Task: estimate the r²SCAN+SOC result for L10 IrMn (space group P4/mmm).
Answer: electronic DOS in a window of about ±0.4 eV centered on the Fermi energy 1.071 states/eV per atom, maximum atom-resolved spin moment 3.403 μ_B and maximum absolute site-resolved orbital moment m_orb 0.093 μ_B

Task: estimate the PET-MAD-S 1.6 (machine-learned potential) result for HfPtSi (space group F-43m) (+1% uniaxial strain along [001]).
Answer: E_strained − E_unstrained 0.816 meV atom⁻¹ and σ_uniaxial (tensile > 0) 1.414 GPa

Q: What does DFT (PBEsol) give for titanium tungsten boride (Ti2WB6) (space group R-3m)?
A: The bulk modulus is 297 GPa.

Q: What does r2SCAN meta-GGA give for Hf5GeN8 (space group R-3m)?
A: The density is 10.03 g/cc, the average nearest-neighbor distance is 2.085 Å, the cell parameter a is 6.385 Å, the c is 15.16 Å, the mean interatomic distance between germanium and its 4 nearest neighbouring atoms is 2.099 Å and the mean interatomic distance between hafnium and its 4 nearest neighbouring atoms is 2.135 Å.

Task: estimate the PET-OMAD-S+D3(BJ) (machine-learned potential) result for Cu2TlAlTe4 (space group I-42m).
Answer: single-crystal elastic constant C44 26.45 GPa, VRH Poisson's ratio 0.350, longitudinal sound velocity v_l (polycrystalline) 3.502 km s⁻¹, polycrystalline shear wave velocity 1.683 km s⁻¹ and Debye temperature Θ_D from the average sound velocity 186.1 K

Q: What does HSE12s give for lutetium palladium phosphide (LuPdP) (space group Amm2)?
A: The electronic DOS in a window of about ±0.4 eV centered on the Fermi energy is 0.274 states/eV per atom.

Q: What does MGGAC give for rubidium palladium hydride (Rb2PdH6) (space group Fm-3m) (-1.6% uniaxial strain along [110])?
A: The theoretical direct band gap is 4.186 eV.

Task: estimate the r2SCAN meta-GGA result for YNi2GeP (space group I4mm).
Answer: electronic DOS in a window of about ±0.2 eV centered on the Fermi energy 0.432 states/eV per atom, intraband plasma frequency ω_p (isotropic average) 4.755 eV, basal-plane Drude plasma energy ħω_p 4.181 eV, ω_p ∥ c 5.733 eV, ρ × λ (directional average) 12.25 10⁻¹⁶ Ω m² and ρ_0λ within the basal plane 14.80 10⁻¹⁶ Ω m²

Task: estimate the PET-OMAD-S (machine-learned potential) result for Ga6N2SbAs3 (space group P1).
Answer: enthalpy of formation -0.19 eV/atom

Q: What does HSE06 hybrid DFT give for the Hg-Ag compound Hg3Ag (space group Cmmm)?
A: The electronic DOS in a window of about ±0.2 eV centered on the Fermi energy is 0.251 states/eV per atom and the mean magnitude of the group velocity on the Fermi surface is 12.35 10⁵ m/s.

Task: estimate the DFT (PBEsol) result for sodium tetrathiotantalate (space group P-43m).
Answer: G_VRH 3.96 GPa, VRH Young's modulus 10.35 GPa, single-crystal elastic constant C11 22.26 GPa, single-crystal elastic constant C12 2.36 GPa and single-crystal elastic constant C44 1.89 GPa

Task: estimate the HSE06 hybrid DFT result for Ge5C (space group Imm2).
Answer: theoretical electronic band gap 0.00 eV

Q: What does DFT (PBEsol) give for wurtzite cadmium(II) selenide (-1% biaxial strain in the (10-10) plane)?
A: The V/N is 27.9 Å³/atom.
As measured, unstrained CdSe (P63mc) has a volume of 28.05 Å³/atom (diffraction).

Task: estimate the r2SCAN meta-GGA result for Ga4Se2TeS3 (space group P1).
Answer: direction-averaged hole mass m_h (harmonic mean) 0.822 m0, Γ-point frequency of the computational cell's topmost phonon branch 329.0 1/cm and alloy formation enthalpy from the Imm2 parent compounds Ga2SeTe2 and Ga2SeS2 23.62 meV atom⁻¹

Q: What does r2SCAN meta-GGA give for beryllium cadmium selenide (BeCdSe2) (space group Cm) (at 0.5 GPa) (remark: without LO-TO splitting)?
A: The top zone-centre optical mode is 500 1/cm.

Task: estimate the DFT (PBEsol) result for the Cu-Al compound Cu3Al (space group P4/mmm).
Answer: 300 K lattice-scattering resistivity in the basal plane 3.956 μΩ·cm, e-ph resistivity at 300 K (I ∥ c) 4.051 μΩ·cm, electron-phonon interaction constant lambda 0.266 and conduction-electron mean free path at 300 K 18.60 nm

Q: What does DFT (PBEsol) give for Heusler ScPd2In?
A: The V/N is 17.0 Å³/atom.

Q: What does r²SCAN+D3(BJ) give for Ti3Sn2S5Se5 (space group P3m1) (at 8 GPa)?
A: The relative change in volume ΔV/V_0 is -13.63 %.

Task: estimate the vdW-DF-C09 result for Al5NAs2PSb (space group Cm).
Answer: alloy formation enthalpy from the Cm parent compounds Al5NAs3Sb and Al5NP3Sb -1.404 meV atom⁻¹

Q: What does DFT (PBEsol) give for Sr3VBiO8 (space group R3m)?
A: The lowest zone-center optical phonon frequency (negative if imaginary) is -175.2 1/cm, the relative permittivity ε_r (electronic contribution, averaged over directions) is 4.247 and the n_avg (long-wavelength limit, mean over directions) is 2.061.

Q: What does DFT (PBEsol) give for hafnium molybdenum silicide (HfMoSi) (space group P-62m)?
A: The lowest zone-center optical phonon frequency (negative if imaginary) is 76.91 1/cm.

Q: What does r2SCAN meta-GGA give for lanthanum nickel silicide (La2NiSi) (space group R3m)?
A: The density is 6.604 g/cc, the average nearest-neighbor distance is 2.712 Å, the cell parameter a is 4.231 Å and the average distance from the Si site to its 3 nearest neighbors is 2.457 Å.

Task: estimate the MS-PBEl result for ScAg5Si (space group P4/mmm).
Answer: electronic DOS in a window of about ±0.2 eV centered on the Fermi energy 0.470 states/eV per atom

Task: estimate the HSE06 hybrid DFT result for HgSnAsSb (space group I2_12_12_1) (remark: doubtful: it includes the strain energy of another functional's geometry).
Answer: enthalpy of formation -0.03 eV/atom